Simulation summary

r²SCAN gives CaSn₂Sb (space group P4/mmm) (remark: doubtful) a Fermi velocity averaged over the Fermi surface of 7.377 10⁵ m/s.
optB88-vdW predicts that Sb₂SnSe₅ (space group P1) has a calculated band gap of 0.91 eV.
r2SCAN+SOC gives In₃AlAsSb₃ (space group P3m1) an atomic volume of 32.0 A^3/atom.
LDA gives Cd₃Zn₄Te₇ (space group R3m) a ΔE_f of -0.38 eV/atom.
r²SCAN gives Ta₄Nb₂C₃ (space group P3m1) a calculated band gap of 0.00 eV.
r²SCAN predicts that Tl2HSBr (space group P4mm) (on the lattice of Tl2HSI) has a minimum optical phonon frequency ω_min at the Γ point (imaginary modes negative) of -46.83 1/cm, a relative permittivity ε_r (electronic contribution, averaged over directions) of 4.867 and a n_∞ (orientational average) of 2.206.
GGA-PBEsol gives MgIr3 (space group Imm2) (at 6 GPa) an atomic volume of 14.0 A^3/atom.
GGA-PBEsol gives YNiGa (space group P6₃/mmc) an atomic volume of 17.9 A^3/atom.
GGA-PBEsol predicts that HfPdGeSi (space group Pmn2₁) has an atomic volume of 17.0 A^3/atom.
GGA-PBEsol gives MgCd2ZnTe4 (space group P-42m) a single-crystal elastic constant C13 of 35.43 GPa, a single-crystal elastic constant C33 of 52.92 GPa, a single-crystal elastic constant C44 of 21.03 GPa, a Poisson's ratio ν_H in the Hill approximation of 0.339, a polycrystalline longitudinal elastic wave velocity v_l of 3.419 km s⁻¹ and a polycrystalline shear wave velocity of 1.689 km s⁻¹.
GGA-PBEsol predicts that Ba₂ZrPbO₆ (space group I4/m) has an electron effective mass m* of 0.37 m_0.
PET-OMat-S (machine-learned potential) gives HfZrSi2O8 (space group I-4) (-2.4% biaxial strain in the (001) plane) an isotropic average of the lattice thermal conductivity tensor at 300 K of 12.07 W m-1 K-1, a 300 K lattice thermal conductivity (LTC) transverse to the c axis of 14.99 W m-1 K-1, a lattice thermal conductivity κ_L along c at 300 K of 6.223 W m-1 K-1 and an isotropic average of the lattice thermal conductivity tensor at 300 K in the absence of isotopic disorder of 12.20 W m-1 K-1.
MS2 predicts that Al₂AsSb (space group P4̄m2) has an electron effective mass m* of 0.21 m_0.
r2SCAN+SOC gives InGa₂AlSb₄ (space group I4̄2m) an atomic volume of 30.5 A^3/atom.
r²SCAN gives B4 zinc monoxide (+2.4% biaxial strain in the (10-10) plane, other dimensions held) a minimum optical phonon frequency ω_min at the Γ point (imaginary modes negative) of 96.17 1/cm.
GGA-PBEsol predicts that SrSnTeO₆ (space group P312) has a ΔE_f of -1.86 eV/atom.
GGA-PBEsol gives nickel monotelluride (space group R3m) (on the lattice of PdTe) an average DOS within approximately ±0.2 eV of the Fermi level of 0.730 states/eV per atom.
When NbO (Pm-3m) at ambient pressure is measured, the volume is 12.44 Å³/atom (diffraction). r2SCAN+D3(BJ) predicts that niobium(II) oxide (space group Pm3̄m) (at 5 GPa) has an atomic volume of 12.2 A^3/atom.
MEAM (force field) predicts that Mg₅Y (space group Cmmm) (+3.6% shear strain between [001] and [100]) (remark: without LO-TO splitting) has a maximum zone-center phonon frequency (no LO-TO splitting) of 231 1/cm.
LDA gives V₂MoCr (space group Immm) a calculated band gap of 0.00 eV.
SOGGA gives Au₂ZnGe (space group Fm3̄m) an atomic volume of 16.4 A^3/atom.
SevenNet-0 (machine-learned potential) gives K₃Cd₂Cl₇ (space group I4/mmm) a minimum optical phonon frequency ω_min at the Γ point (imaginary modes negative) of -31.45 1/cm.
PET-MAD-S 1.6 (machine-learned potential) gives Al3GaAsSb3 (space group Pmm2) a Voigt–Reuss–Hill shear modulus of 30.28 GPa, a Young's modulus (Voigt–Reuss–Hill average) of 75.89 GPa, an ω_max(Γ) of the simulation cell of 344.6 1/cm, a mixing enthalpy with respect to Pmm2 Ga₄AsSb₃ and Pmm2 Al₄AsSb₃ of 12.18 meV/atom, a Poisson's ratio ν_H in the Hill approximation of 0.253 and a Vickers hardness (empirical model) of 4.573 GPa.
rVV10 gives Pd₃Nb₂O₈ (space group P1̄) (remark: doubtful: it includes the strain energy of another functional's geometry) a ΔE_f of -1.57 eV/atom.